Computed values

According to PW91, Cd3SeTe2 (P63mc) has a computed width of the largest electronic gap close to EF of 0.211 eV and a computed electronic gap between occupied and empty levels of 0.211 eV.
According to r2SCAN, a Se substitutional on N (SeN) (next to 3 Si) in ordered Ge₁.₅Si₁.₅N₄ (R3) (1 in 16) has a computed width of the largest electronic gap close to EF of 1.972 eV and a computed electronic gap between occupied and empty levels of 0.000 eV.
According to LDA, a (112̄0)-oriented AgAs₂Co surface (P3̄m1) (5.7 Å film) has a workfunction of 5.03 eV.
According to SevenNet-l3i5+D3(BJ) (machine-learned potential), a nanosheet of ordered In₀.₇₅Ga₀.₂₅Te₀.₅Se₀.₅ (Cm) (2 layers) has a cleaving energy of 0.26 J m-2.
At the HSE06@PBE level, the (001) surface of scheelite-type SrMoO4 (I41/a) (12.2 Å film) shows a computed min. direct gap of 5.473 eV.
According to SCAN, N₂TaZr (P6̄m2) has a DOS near EF (about ±0.4 eV) of 0.353 states/eV per atom.
According to PBEsol, a neutral P monovacancy (VP) in AlGaNP (R3m) (52-atom cell) has a DOS near EF (about ±0.4 eV) of 0.122 states/eV per atom.
At the HSE06@PBE level, a (100)-oriented rutile tin(IV) oxide surface (7.2 Å film) shows an E_vac − E_CBM of 6.24 eV. In experiments on SnO2 (P42/mnm), the electron affinity is 4.45 eV.
According to HSE06@PBE, a (112̄0)-oriented ClKO₃ phase II surface (R3m) (17.1 Å film) has a computed min. direct gap of 6.869 eV. In the lab, bulk ClKO3 (P21/m) shows a band gap of 8.0 eV (reflection and photoemission yield spectra).
At the PBEsol level, a (112̄0)-oriented ordered W₀.₂₅Mo₀.₇₅N surface (P6̄m2) (5.7 Å film) shows a workfunction of 4.35 eV.
According to PBEsol, a nanosheet of HfS₄Se₄Sn₃ has an electron effective mass m* of 0.36 m_0.
According to B3LYP, a neutral Br monovacancy (VBr) in Br₄CsKPd (Pmmm) (28-atom cell) has a computed electronic gap between occupied and empty levels of 1.969 eV, a M_tot per cell of 1 μB and a maximum site-projected spin moment of 0.675 μB.
At the HSE06@PBE level, a neutral O vacancy (next to 2 Ge and 1 Si) in GeSiO4 (Cmmm) (24-atom cell) shows a computed width of the largest electronic gap close to EF of 3.191 eV and a computed electronic gap between occupied and empty levels of 3.191 eV.
At the PBEsol level, the (11-20) surface of Ga3AlAs4 (P3m1) (8.1 Å film) shows a computed band gap of 1.45 eV. In the lab, Ga0.75Al0.25As (alloy, F-43m) shows a band gap of 1.81 eV (film, 300 K, direct, reflectivity).
At the PET-OMat-S (machine-learned potential) level, AlAuLaMg (F4̄3m) shows a volume per atom of 23.1 Å³/atom.
At the PBE0 level, an Au substitutional on Pb (AuPb) in molybdomenite (lead(II) selenite) (1 in 6) (remark: doubtful) shows a computed width of the largest electronic gap close to EF of 2.337 eV. Experiment gives undoped PbSeO3 (P21/m) a band gap of 3.17 eV.
At the r2SCAN level, polar orthorhombic zirconium(IV) oxide (remark: doubtful: it includes the strain energy of another functional's geometry) shows an E_form of -3.78 eV/atom. Measurements on ZrO2 (phase not stated) find a formation enthalpy of -1100.8 kJ/mol (298 K).
According to PET-MAD-S 1.6+D3(BJ) (machine-learned potential), silicon(IV) selenide (Ibam) has a volume per atom of 28.1 Å³/atom. In experiments on it, the volume is 28.28 Å³/atom (diffraction).
At the PBE level, Cl substituting for S in HfSSe (P3m1) (1 in 9) (remark: doubtful) shows a M_tot per cell of 0.000 μB and a maximum site-projected spin moment of 0.000 μB.
According to PBEsol, the (10-10) surface of Y2CO (R-3m) (4.0 Å film) has a DOS near EF (about ±0.2 eV) of 0.470 states/eV per atom.
According to PBE, the (110) surface of zinc-blende GaN (F-43m) (11.3 Å film) has an E_vac − E_CBM of 4.32 eV. In experiments on GaN (P63mc), the electron affinity is 4.11 eV (n-type).
At the PBEsol level, a (112̄0)-oriented ordered Ta₀.₅Nb₀.₅N surface (P6̄m2) (5.9 Å film) shows a workfunction of 3.86 eV.
At the PET-MAD-S 1.6 (machine-learned potential) level, P substituting for Se in MoReS3Se (P3m1) (under -3% of biaxial strain in the (0001) plane, 1 in 4) (remark: doubtful: it includes the strain energy of another functional's geometry) shows a ΔE_sub of -0.48 eV.
According to LDA, ordered Hf₀.₅Zr₀.₅N (P6̄m2) (remark: doubtful) has a mean carrier speed at the Fermi energy of 4.740 10⁵ m/s.